Calculated properties

InCs [Fd-3m] | PET-OMat-S (machine-learned potential) | ΔEf: 0.02 eV/atom
AuNb₇ [Im-3m] | PET-OMAD-S (machine-learned potential) | ΔEf: -0.04 eV/atom
In₂IrLi [Fm-3m] | DFT-PBEsol | ΔEf: -0.34 eV/atom
MoTiC [P3m1] | DFT-PBE | ΔEf: -0.49 eV/atom
CuAu-ordered GaAlN2 [P-4m2] | DFT-PBE (remark: doubtful: it includes the strain energy of another functional's geometry) | ΔEf: -0.95 eV/atom
Al₂CuAg [Fm-3m] | PET-OMat-S (machine-learned potential) | ΔEf: -0.02 eV/atom
YPt2 [Fd-3m] | DFT-PBE | ΔEf: -1.10 eV/atom
Si₂GeSn [Fmm2] | DFT-PBE | ΔEf: 0.20 eV/atom
ZrSiC₂ [P3m1] | DFT (r2SCAN) | ΔEf: -0.14 eV/atom
CuRuTa₂ [P4mm] | DFT (LDA) (remark: doubtful: it includes the strain energy of another functional's geometry) | ΔEf: -0.08 eV/atom
Nb₂TiCN₂ [P-6m2] | SevenNet-l3i5 (machine-learned potential) | ΔEf: -0.86 eV/atom
PdHfSi [F-43m] | rev-vdW-DF2 | ΔEf: -0.73 eV/atom
NbTa₂TiN₄ [I-4m2] | PET-OMAD-S (machine-learned potential) | ΔEf: -1.35 eV/atom
TaTiSi₂ [R-3m] | DFT (r2SCAN) | ΔEf: -0.28 eV/atom
zinc-blende CdTe [F-43m] | DFT-PBE | ΔEf: -0.45 eV/atom [lab value: formation enthalpy -92.47 kJ/mol]
ZrTiW2N4 [I-4m2] | PET-MAD-S 1.6 (machine-learned potential) | ΔEf: -0.83 eV/atom
A15 GaMo₃ | r2SCAN+SOC | ΔEf: -0.19 eV/atom [lab value: formation enthalpy -66.4 kJ/mol (powder, high-temperature direct synthesis calorimetry)]
HfTi₂C₃ [I4/mmm] | DFT-PBEsol | ΔEf: -0.90 eV/atom
Ba3Al2Si2 [Immm] | DFT (r2SCAN) | ΔEf: -0.46 eV/atom
MoTaCAs [P3m1] | AM05 | ΔEf: -0.21 eV/atom
NbAlC [R3m] | optB88-vdW (remark: doubtful: it includes the strain energy of another functional's geometry) | ΔEf: -0.32 eV/atom
Heusler SnNi₂Lu [Fm-3m] | DFT (LDA) | ΔEf: -0.56 eV/atom
WGeV [I4mm] | DFT (r2SCAN) | ΔEf: -0.02 eV/atom
L1₂-ordered Pd₃Ag | DFT-PBE | ΔEf: -0.02 eV/atom
InSbNAs [P3m1] | DFT-PBEsol | ΔEf: 0.33 eV/atom
Ru2GeTi [P4/mmm] | MACE-MPA-0 (machine-learned potential) | ΔEf: -0.56 eV/atom
Rb3NaBr4 [Pm-3m] | PBE+D4 | ΔEf: -1.85 eV/atom
CoRuSi₂ [P4/mmm] | DFT (LDA) | ΔEf: -0.58 eV/atom
CuIrTa₂ [I4/mmm] | DFT-PBEsol | ΔEf: -0.21 eV/atom
Zr₂TiN₃ [P-3m1] | WC (remark: doubtful: it includes the strain energy of another functional's geometry) | ΔEf: -2.13 eV/atom
ZrHf₂C₂N [P-3m1] | PET-OMAD-S (machine-learned potential) | ΔEf: -1.37 eV/atom
MoTaN [P4/nmm] | DFT-PBEsol | ΔEf: -0.91 eV/atom